Computed values

We ran vdW-DF-cx on a 2D form of ordered GeTe₀.₅Se₀.₅ (No. 26) (3L) (remark: doubtful) and found that its VBM depth below vacuum is 4.17 eV. We ran vdW-DF-C09 on the (100) surface of Pb5S4Se (I4/mmm) (4.2 Å film) and found that its VBM depth below vacuum is 4.77 eV. We ran WC on the (111) surface plane of vacancy-ordered double perovskite rubidium hexabromostannate(IV) (film thickness 6.1 Å) and found that its VBM depth below vacuum is 6.28 eV. When the (001) surface plane of Hf₂N₂O (No. 15) (film thickness 4.8 Å) is calculated with PBE0@PBE, the VBM depth below vacuum is 3.70 eV. We ran GGA-PBE on the (100) surface plane of ordered In₀.₈Ga₀.₂P (No. 44) (film thickness 8.2 Å) and found that its VBM depth below vacuum is 5.11 eV. We ran AM05 on the (10-10) surface plane of wurtzite Si₀.₅Ge₀.₅ (No. 186) (H-passivated thin film, t = 10.1 Å) and found that its VBM depth below vacuum is 4.27 eV. When the (11-20) surface plane of PbSbAsO₆ (No. 149) (film thickness 7.8 Å) is calculated with r²SCAN, the VBM depth below vacuum is 7.56 eV. When the (11-20) surface plane of InGaAlAs₃ (No. 156) (film thickness 6.2 Å) is calculated with GGA-PBEsol, the VBM depth below vacuum is 5.13 eV. As measured, the (110) surface of TiO2 (P42/mnm) has an ionisation energy of 8.2 eV ((110) face). When the (110) surface of rutile TiO2 (P42/mnm) (9.6 Å film) is calculated with HSE, the VBM depth below vacuum is 8.49 eV. When the (110) surface plane of zinc blende aluminum monophosphide (film thickness 9.7 Å) is calculated with rSCAN, the VBM depth below vacuum is 6.05 eV. When the (111) surface plane of carbon (No. 227) (H-passivated thin film, t = 8.2 Å) is calculated with GGA-PBE, the VBM depth below vacuum is 3.61 eV. We ran DFT-LDA on the (0001) surface plane of rhombohedral yttrium oxide fluoride (film thickness 18.8 Å) and found that its VBM depth below vacuum is 6.71 eV.